GGA-PBE predicts that CdZnSeS (Pmm2, no. 25) ((001) biaxial strain, ε = -1%) (remark: without LO-TO splitting) has a highest zone-center phonon of 260 cm⁻¹.
GGA-PBE predicts that cubic LaAlO₃ (remark: without LO-TO splitting) has a highest zone-center phonon of 639 cm⁻¹.
DFT-LDA predicts that HgMgSeTe (P4/mmm, no. 123) (remark: doubtful; without LO-TO splitting) has a highest zone-center phonon of 226 cm⁻¹.
GGA-PBE gives NbSiC2 (P3m1) (remark: without LO-TO splitting) a highest zone-center phonon of 760 cm⁻¹.
optB88-vdW predicts that magnesite (MgCO3) (R-3c) (+2% biaxial strain in the (0001) plane) (remark: without LO-TO splitting) has a highest zone-center phonon of 1389 cm⁻¹. Experiment gives unstrained MgCO3 (R-3c) a highest zone-centre phonon of 1446 cm⁻¹ (single crystal, Raman).
vdW-DF-cx predicts that wurtzite InN (remark: without LO-TO splitting) has a highest zone-center phonon of 539 cm⁻¹. When InN (F-43m) is measured, the highest zone-centre phonon is 457 cm⁻¹ (film, Raman scattering).
r²SCAN+rVV10 predicts that tetragonal LaOBiS₂ (uniaxial strain ε = +0.75% along [110]) (remark: without LO-TO splitting) has a highest zone-center phonon of 502 cm⁻¹.
GGA-PBEsol predicts that Si₂N₂O (Cmc2₁, no. 36) (uniaxial strain ε = -1% along [001]) (remark: without LO-TO splitting) has a highest zone-center phonon of 1059 cm⁻¹.
SevenNet-l3i5 (machine-learned potential) gives YSi2TaO8 (I-4m2) (remark: without LO-TO splitting) a highest zone-center phonon of 1036 cm⁻¹.
DFT-LDA predicts that CdInS2Cl (P2/m) (remark: without LO-TO splitting) has a highest zone-center phonon of 350 cm⁻¹.
PBE+D3(BJ) gives InSn (P63/mmc) (+1% biaxial strain in the (11-20) plane) (remark: without LO-TO splitting) a highest zone-center phonon of 123 cm⁻¹.
rigid-ion Morse (force field) predicts that Mg₃ZnO₄ (Pm3̄m, no. 221) (+2% equibiaxial strain in (001), other strain components zero) (remark: without LO-TO splitting) has a highest zone-center phonon of 632 cm⁻¹.
PET-OMat-S (machine-learned potential) predicts that Ti₄HfCN₄ (R3m, no. 160) (remark: without LO-TO splitting) has a highest zone-center phonon of 648 cm⁻¹.
WC gives trigonal Se (remark: doubtful: it relaxed to a cell whose proportions differ from the given one's by over 8%; without LO-TO splitting) a highest zone-center phonon of 199 cm⁻¹. Experimentally, it has a highest zone-centre phonon of 237 cm⁻¹ (trigonal, A1 mode, Raman scattering).
GGA-PBEsol predicts that rhombohedral perovskite BiAlO₃ (remark: without LO-TO splitting) has a highest zone-center phonon of 720 cm⁻¹.
GGA-PBE predicts that TiO2 (P42/nmc) (on the lattice of HfO2) (remark: without LO-TO splitting) has a highest zone-center phonon of 563 cm⁻¹. Measurements on unstrained TiO2 (rutile, P42/mnm) find a highest zone-centre phonon of 826 cm⁻¹ (Raman).